{"compound": "LiNbO3-type LiTaO₃(112̄0) surface", "system": "10.3 Å film", "method": "DFT-PBEsol", "valence band maximum below the vacuum level [eV]": 6.9}
{"compound": "alpha-SnSe", "space_group": "Pnma", "system": "sheet, 4 layers", "method": "rev-vdW-DF2", "valence band maximum below the vacuum level [eV]": 4.6, "lab value": "SnSe (orthorhombic (GeS-type, Pnma)): ionisation energy = 4.92 eV ((100) face, XPS secondary cut-off)"}
{"compound": "theta-Al₂O₃(100) surface", "space_group": "No. 12", "system": "5.8 Å film", "method": "r²SCAN+D3(BJ)-ATM", "valence band maximum below the vacuum level [eV]": 7.3}
{"compound": "pyrite-type ZnSe₂(110) surface", "system": "9.0 Å film", "method": "DFT-HSE06", "valence band maximum below the vacuum level [eV]": 5.8}
{"compound": "ZnSiN₂(112̄0) surface", "space_group": "No. 160", "system": "6.2 Å film", "method": "PBEsol+D3(BJ)", "valence band maximum below the vacuum level [eV]": 5.7}
{"compound": "rhombohedral Bi2Se3", "space_group": "R-3m", "system": "sheet, 1 layer", "method": "PBE+D3(BJ)", "valence band maximum below the vacuum level [eV]": 5.9}
{"compound": "WSiC2", "space_group": "P3m1", "system": "(11-20) surface, 7.7 Å film", "method": "r²SCAN+rVV10", "valence band maximum below the vacuum level [eV]": 4.9}
{"compound": "Li3AlGa2S3Se3", "space_group": "Cm", "system": "(010) surface, 5.5 Å film", "method": "DFT (LDA)", "valence band maximum below the vacuum level [eV]": 5.3}
{"compound": "InAlAsSb", "space_group": "P3m1", "system": "(11-20) surface, 10.8 Å film", "method": "DFT (LDA)", "valence band maximum below the vacuum level [eV]": 5.0}
{"compound": "chalcopyrite AgGaSe2", "space_group": "I-42d", "system": "(110) surface, 8.4 Å film", "method": "DFT (LDA)", "valence band maximum below the vacuum level [eV]": 5.7}
{"compound": "ScAlCTe(112̄0) surface", "space_group": "No. 160", "system": "15.2 Å film", "method": "HSE03", "valence band maximum below the vacuum level [eV]": 4.8}
{"compound": "ordered Sn₀.₂₅Si₀.₂₅Ge₀.₅(112̄0) surface", "space_group": "No. 160", "system": "4.2 Å film, hydrogen-capped", "method": "DFT (LDA)", "valence band maximum below the vacuum level [eV]": 4.9}
{"compound": "Ag3PS4", "space_group": "Pmn21", "system": "(100) surface, 3.8 Å film", "method": "DFT-PBEsol", "valence band maximum below the vacuum level [eV]": 5.3}
{"compound": "InGaAlP₃(010) surface", "space_group": "No. 44", "system": "7.9 Å film", "method": "PBE+D3(BJ)", "valence band maximum below the vacuum level [eV]": 5.4}
{"compound": "InBP₂", "system": "slab cut parallel to the (112̄0) plane, about 7 Å thick (on the ordered crystal's own axes), with As for the outermost P", "method": "DFT (LDA)", "valence band maximum below the vacuum level [eV]": 5.0}
{"compound": "Hf₂ZrSe₆", "space_group": "No. 12", "system": "two-dimensional (2D) nanosheet, 1 layer", "method": "DFT (LDA)", "valence band maximum below the vacuum level [eV]": 5.7}
{"compound": "Pt₃SSe₅", "system": "P-on-S substitution (P_S) in a sheet, 1 in 4", "method": "HSEsol", "remark": "doubtful", "valence band maximum below the vacuum level [eV]": 6.1}
{"compound": "AlN(101̄0) surface", "system": "10.8 Å film", "method": "DFT (LDA)", "valence band maximum below the vacuum level [eV]": 5.9, "lab value": "AlN (P63mc): ionisation energy = 9.5 eV (air-exposed epitaxial film, unchanged after sputter and anneal, synchrotron ARUPS)"}
{"compound": "1T-PtSe₂", "system": "two-dimensional (2D) nanosheet, 3 layers", "method": "SCAN", "valence band maximum below the vacuum level [eV]": 4.8}
{"compound": "In4AlGaAs6", "space_group": "Cm", "system": "(010) surface, 6.3 Å film", "method": "DFT-PBEsol", "valence band maximum below the vacuum level [eV]": 4.9}
{"compound": "ordered MoS₀.₅Se₁.₅", "space_group": "No. 31", "system": "two-dimensional (2D) nanosheet, 1 layer", "method": "DFT (LDA)", "remark": "doubtful", "valence band maximum below the vacuum level [eV]": 5.9}
{"compound": "In₂AlAs₃(100) surface", "space_group": "No. 119", "system": "4.2 Å film", "method": "optB88-vdW", "valence band maximum below the vacuum level [eV]": 5.2}
{"compound": "Sc2BiO4Br", "space_group": "P4/mmm", "system": "(101) surface, 10.8 Å film", "method": "DFT-PBEsol", "valence band maximum below the vacuum level [eV]": 5.6}
{"compound": "Ga₂AlP₃(100) surface", "space_group": "No. 44", "system": "5.8 Å film", "method": "HSE06@PBE", "valence band maximum below the vacuum level [eV]": 6.0}
{"compound": "ordered Al₀.₂Sc₀.₈N(100) surface", "space_group": "No. 87", "system": "10.4 Å film", "method": "DFT-PBEsol", "valence band maximum below the vacuum level [eV]": 3.7}
{"compound": "SnHfO₄(110) surface", "space_group": "No. 109", "system": "7.3 Å film", "method": "DFT-PBE", "valence band maximum below the vacuum level [eV]": 7.7}
{"compound": "half-Heusler TiPtGe", "space_group": "F-43m", "system": "(110) surface, 10.5 Å film", "method": "DFT-PBE", "valence band maximum below the vacuum level [eV]": 4.2}
{"compound": "Hf2SnS6", "system": "sheet", "method": "HSE06@PBE", "valence band maximum below the vacuum level [eV]": 7.1}
{"compound": "rock-salt LiCl(110) surface", "space_group": "No. 225", "system": "7.2 Å film", "method": "HSE06@PBE", "valence band maximum below the vacuum level [eV]": 7.8}
{"compound": "antifluorite Mg₂Ge(111) surface", "space_group": "No. 225", "system": "11.0 Å film", "method": "rSCAN", "valence band maximum below the vacuum level [eV]": 3.4}
{"compound": "ordered Ag₂Se₀.₅Te₀.₅(010) surface", "space_group": "No. 7", "system": "8.7 Å film", "method": "HSE06@PBE", "valence band maximum below the vacuum level [eV]": 5.4}
{"compound": "Ga3PAs2", "space_group": "P63mc", "system": "(10-10) surface, 3.4 Å film", "method": "DFT-PBE", "valence band maximum below the vacuum level [eV]": 5.3}